Ba2NdSbO6 (space group R-3, No. 148) / DFT (r2SCAN) / volume: 15.8 Å³/atom; vs expt.: Ba2NdSbO6 (Fm-3m): volume 15.59 Å³/atom (diffraction)
Tb3Si2O6Cl5 (space group C2/m, No. 12) / DFT (r2SCAN) / volume: 19.6 Å³/atom
MnGeO4 (space group Cmmm, No. 65) / r²SCAN+U / volume: 9.3 Å³/atom
ErAgTe2 (space group P-421m) / r²SCAN+rVV10 / volume: 28.6 Å³/atom